{"compound": "monoclinic GaTe", "space_group": "C2/m, #12", "method": "r2SCAN+rVV10", "B_0 [GPa]": 24, "experiment": "bulk modulus 36.1 GPa (high-pressure diffraction)"}
{"compound": "Sr6HfSe8", "space_group": "Fm-3m", "method": "r2SCAN+rVV10", "B_0 [GPa]": 43}
{"compound": "LaNbSi", "space_group": "P4/nmm, #129", "system": "treated as non-magnetic", "method": "DFT (r2SCAN)", "B_0 [GPa]": 66}
{"compound": "AgMg2InTe4", "space_group": "I-42m, #121", "method": "DFT (r2SCAN)", "B_0 [GPa]": 39}
{"compound": "sarcopside-type Ni3(PO4)2", "method": "r2SCAN+U+rVV10", "B_0 [GPa]": 115}
{"compound": "TbTiGe", "space_group": "I4/mmm", "method": "DFT (r2SCAN)", "B_0 [GPa]": 91}
{"compound": "LuSnSbO6", "space_group": "P312", "method": "DFT (r2SCAN)", "B_0 [GPa]": 187}
{"compound": "CrMnSi2", "space_group": "P2_1, #4", "method": "DFT (r2SCAN)", "B_0 [GPa]": 198}
{"compound": "zircon-type HoCrO4", "method": "r2SCAN+U", "B_0 [GPa]": 146}
{"compound": "CsYMnSe3", "space_group": "Cmcm, #63", "method": "DFT (r2SCAN)", "B_0 [GPa]": 25}
{"compound": "Ti5In4Al", "space_group": "P4/mmm, #123", "method": "DFT-PBEsol", "B_0 [GPa]": 111}
{"compound": "cubic perovskite CsCaBr3", "method": "r2SCAN+rVV10", "B_0 [GPa]": 24}
{"compound": "HfTiZnN", "space_group": "Cmcm", "method": "DFT (r2SCAN)", "B_0 [GPa]": 151}
{"compound": "FeCoP", "space_group": "Pnma", "method": "DFT (r2SCAN)", "B_0 [GPa]": 192}
{"compound": "Cu2Al6O5(BO3)4", "space_group": "Cm, #8", "method": "DFT (r2SCAN)", "B_0 [GPa]": 134}
{"compound": "Sc2OTe2", "space_group": "C2/m, #12", "method": "DFT (r2SCAN)", "B_0 [GPa]": 51}
{"compound": "Y3CoO6", "space_group": "Cmc2_1, #36", "method": "DFT (r2SCAN)", "B_0 [GPa]": 142}
{"compound": "Mg2Au3Ga", "space_group": "P-3m1, #164", "method": "DFT (r2SCAN)", "B_0 [GPa]": 97}
{"compound": "BaPd2In", "space_group": "Pmmn", "method": "DFT (LDA)", "B_0 [GPa]": 55}
{"compound": "Zr2Ir6B", "space_group": "Fm-3m", "method": "DFT (r2SCAN)", "B_0 [GPa]": 291}
{"compound": "Zr3N", "space_group": "P6322", "method": "DFT (r2SCAN)", "B_0 [GPa]": 142}
{"compound": "Fe2Co13", "space_group": "P-1, #2", "method": "DFT (r2SCAN)", "B_0 [GPa]": 205}
{"compound": "Y2OsGa3", "space_group": "Cm, #8", "method": "DFT (r2SCAN)", "B_0 [GPa]": 92}
{"compound": "Li3Pd4Bi", "space_group": "I4/mmm, #139", "method": "DFT (r2SCAN)", "B_0 [GPa]": 89}
{"compound": "FeCo3Al2", "space_group": "P-3m1, #164", "method": "DFT (r2SCAN)", "B_0 [GPa]": 194}
{"compound": "AgCo(SO4)2", "space_group": "C2/m", "system": "no spin", "method": "r2SCAN+rVV10", "B_0 [GPa]": 74}
{"compound": "BiScO4", "space_group": "P2/c, #13", "method": "DFT (r2SCAN)", "B_0 [GPa]": 151}
{"compound": "Ta3Si2", "space_group": "P4/mbm", "method": "DFT (r2SCAN)", "B_0 [GPa]": 224}
{"compound": "HoFeAl5", "space_group": "P4/mmm, #123", "method": "DFT (r2SCAN)", "B_0 [GPa]": 92}
{"compound": "Pb2MnReO6", "space_group": "I4mm, #107", "method": "r2SCAN+U", "B_0 [GPa]": 75}
{"compound": "Fe5Ge", "space_group": "P-3m1", "method": "DFT (r2SCAN)", "B_0 [GPa]": 165}
{"compound": "V3B4", "space_group": "Immm, #71", "method": "DFT (r2SCAN)", "B_0 [GPa]": 292}